Ta2Se (space group P4/nmm), -2.4% uniaxial strain along [110] / r2SCAN+D3(BJ) / lattice constant a: 3.333 Å / lattice constant c: 10.01 Å / density: 13.18 g/cm³ / mean distance to the nearest neighbour: 2.678 Å / shortest distance from Ta to its first shell of neighbours: 2.624 Å / longest distance from Ta to its first shell of neighbours: 3.333 Å; vs expt.: unstrained Ta2Se (P4/nmm): a = 3.375, c = 9.832 Å
NaMnSb (space group P4/nmm) / HSE06 / lattice constant a: 4.756 Å / lattice constant c: 7.208 Å / density: 4.068 g/cm³ / mean distance to the nearest neighbour: 2.938 Å / shortest distance from Mn to its first shell of neighbours: 2.832 Å / longest distance from Mn to its first shell of neighbours: 2.832 Å; vs expt.: a = 4.478, c = 7.557 Å (Cu2Sb type), density = 4.39 g/cm³ (Cu2Sb type, measured density)
Mg4Bi2AsPO12 (space group Amm2), at 3 GPa / r²SCAN / lattice constant a: 5.309 Å / lattice constant b: 7.785 Å / lattice constant c: 11.90 Å / density: 5.492 g/cm³ / mean distance to the nearest neighbour: 1.813 Å / longest distance from As to its first shell of neighbours: 1.684 Å
Mg2Cd3S2Te3 (space group Imm2) / r²SCAN / lattice constant a: 4.415 Å / lattice constant b: 22.16 Å / lattice constant c: 6.161 Å / density: 4.589 g/cm³ / mean distance to the nearest neighbour: 2.609 Å / mean distance from Cd to its 4 nearest neighbours: 2.708 Å
Cr3Si-type Nb3Sb / r²SCAN / lattice constant a: 5.281 Å / density: 9.032 g/cm³ / mean distance to the nearest neighbour: 2.718 Å / shortest distance from Nb to its first shell of neighbours: 2.640 Å / longest distance from Nb to its first shell of neighbours: 3.234 Å; vs expt.: a = 5.263 Å (β-W), density = 9.126 g/cm³ (β-W)
Cs2Rb2BeAsP (space group R3m), +2.25% biaxial strain in the (0001) plane / r²SCAN / lattice constant a: 6.078 Å / lattice constant c: 27.14 Å / density: 3.164 g/cm³ / mean distance to the nearest neighbour: 2.942 Å / shortest distance from P to its first shell of neighbours: 1.985 Å / longest distance from P to its first shell of neighbours: 1.985 Å
Pb5S4Te (space group R-3m) / HSE06 / lattice constant a: 4.295 Å / lattice constant c: 52.62 Å / density: 7.657 g/cm³ / mean distance to the nearest neighbour: 3.016 Å / shortest distance from Te to its first shell of neighbours: 3.205 Å / longest distance from Te to its first shell of neighbours: 3.205 Å
CsInBr2 (space group R-3m), +0.75% biaxial strain in the (0001) plane / r²SCAN / lattice constant a: 4.992 Å / lattice constant c: 23.64 Å / density: 3.979 g/cm³ / mean distance to the nearest neighbour: 3.436 Å / shortest distance from In to its first shell of neighbours: 3.377 Å / longest distance from In to its first shell of neighbours: 3.377 Å
TlCoF6 (space group R-3) / r²SCAN (remark: doubtful: two programs disagree under PBEsol) / lattice constant a: 5.114 Å
ScZrRu2 (space group Fm-3m) / GGA-PBEsol / lattice constant a: 6.394 Å / density: 8.597 g/cm³ / mean distance to the nearest neighbour: 2.769 Å
Ag2ZnSnS4 (space group I-42m) / r²SCAN / lattice constant a: 5.481 Å / lattice constant c: 12.18 Å / density: 4.791 g/cm³ / mean distance to the nearest neighbour: 2.410 Å; vs expt.: a = 5.786, c = 10.829 Å (pirquitasite, stannite type); Ag2ZnSnS4 (pirquitasite, I-4): density = 4.822 g/cm³ (calculated from X-ray cell, X-ray diffraction)
Zr2PbO2 (space group I4/mmm) / r²SCAN / lattice constant a: 3.691 Å / lattice constant c: 11.97 Å / density: 8.582 g/cm³ / mean distance to the nearest neighbour: 2.378 Å / mean distance from Zr to its 4 nearest neighbours: 2.173 Å